Computed values

Task: estimate the hybrid DFT (HSE06) result for ordered GaP<sub>0.5</sub>As<sub>0.5</sub> (P3m1, no. 156) (fixed In<sub>2</sub>PAs cell).
Answer: theoretical band gap 0.00 eV
In the lab, unstrained GaP0.5As0.5 (alloy, F-43m) shows a band gap of 2.0 eV (300 K).

Task: estimate the revTPSS result for AlCuPt<sub>2</sub> (P4/mmm, no. 123).
Answer: theoretical band gap 0.00 eV

Task: estimate the WC result for ordered In<sub>0.5</sub>Al<sub>0.5</sub>N (R3m, no. 160).
Answer: theoretical band gap 0.88 eV
Experiment gives In0.5Al0.5N (alloy, wurtzite, P63mc) an optical gap of 2.56 eV (film, sputtered on sapphire, degenerate n-type 10^20-10^21 cm-3, Burstein-Moss shifted).

Q: What does B3LYP give for InTe (indium monotelluride) (C2/m, no. 12) (remark: doubtful: the step to a band edge, which was taken from another method's bands, may not hold here)?
A: The theoretical band gap is 0.94 eV.
Measurements on InTe (I4/mcm) find a band gap of 0.22 eV (polycrystal, optical absorption).